r²SCAN run on ordered Mg0.875Zn0.125O (No. 47), substitutional phosphorus on the oxygen site (site 1 of 4), 1 in 16 finished: lattice parameter a = 3.028 Å, cell length b = 6.142 Å, lattice parameter c = 8.571 Å, average bond length at the dopant site (6 nearest neighbors) = 2.331 Å, change in average atomic volume = 7.146 %
HSE06 run on potassium strontium zinc sulfide (K2SrZn2S4) (No. 12), substitutional antimony on the sulfur site (3-fold site), 1 in 24 finished: lattice parameter a = 15.84 Å, cell length b = 4.067 Å, lattice parameter c = 7.947 Å, average bond length at the dopant site (3 nearest neighbors) = 2.720 Å, change in average atomic volume = 0.683 %
r²SCAN run on beta-BiNbO4 finished: lattice parameter a = 5.544 Å, cell length b = 7.652 Å, lattice parameter c = 7.969 Å [measured: a = 5.538, b = 7.618, c = 7.932 Å (single crystal, single-crystal X-ray diffraction, on the paper's own axes)]
r²SCAN run on Cd7S2Te5 (No. 160), substitutional copper on the cadmium site (site 6 of 7), 1 in 21 finished: lattice parameter a = 4.463 Å, lattice parameter c = 77.15 Å, average bond length at the dopant site (4 nearest neighbors) = 2.513 Å, change in average atomic volume = -1.796 %